Simulation summary

Crystal  Space group  System  Method  Result  expt.
orthorhombic B3N2P  C222, No. 21  -  DFT-PBEsol  calculated direct band gap 1.175 eV  -
CaGeF6  R-3  -  DFT-HSE06  calculated direct band gap 8.836 eV; Hill shear modulus 15.28 GPa; Young's modulus E in the Hill approximation 30.01 GPa; single-crystal elastic constant C11 29.12 GPa; single-crystal elastic constant C12 -12.89 GPa; single-crystal elastic constant C13 7.42 GPa  -
rhombohedral GeMgN2  R3m, No. 160  -  MGGAC  calculated direct band gap 1.022 eV  GeMgN2 (Pna21): band gap 4.28 eV (film, optical transmittance)
Mg2C  Fm-3m  +0.75% biaxial strain in the (110) plane  B3LYP  calculated direct band gap 2.763 eV  -
cubic AsAuLaNa  F-43m, No. 216  -  DFT-PBEsol  calculated direct band gap 0.629 eV  -
orthorhombic NbO4Y  Cmmm, No. 65  -  DFT-HSE06  calculated direct band gap 4.059 eV  NbO4Y (monoclinic fergusonite, C2/c): band gap 4.55 eV (powder, UV-vis diffuse reflectance)
orthorhombic Hf2O6PbSr  Imm2, No. 44  -  DFT-HSE06  calculated direct band gap 4.822 eV  -
Mg2Zn3SSe4  R3m  +1.6% biaxial strain in the (10-10) plane  DFT-r2SCAN  calculated direct band gap 1.996 eV  -
hexagonal WSi2  P6222  +0.5% uniaxial strain along [1-100]  sX-LDA  calculated direct band gap 0.899 eV  -
α-V2O5  Pmmn  -0.5% biaxial strain in the (001) plane  DFT-HSE06  calculated direct band gap 3.788 eV  unstrained V2O5 (Pmmn): smallest direct gap 2.3 eV (powder, diffuse reflectance)
cubic KO3Ta  -  started as Pm-3m  DFT-HSE06  calculated direct band gap 4.173 eV  smallest direct gap 4.35 eV (single crystal, spectroscopic ellipsometry)
tetragonal BeS  P4_2/mnm, No. 136  -0.5% uniaxial strain along [001]  DFT-HSE06  calculated direct band gap 5.019 eV  -
cubic IK2O6Y  Fm-3m, No. 225  +3% biaxial strain in the (001) plane  DD-PBE0  calculated direct band gap 5.253 eV  -
hexagonal RbSe2Ta  P-6m2, No. 187  -  DFT-r2SCAN  calculated direct band gap 1.071 eV  -
trigonal CdMgO3Zn  P3m1, No. 156  at 5 GPa  WC  calculated direct band gap 0.553 eV  -
trigonal AlInN3Sc  P3m1, No. 156  -0.75% uniaxial strain along [1-100]  WC  calculated direct band gap 2.096 eV  -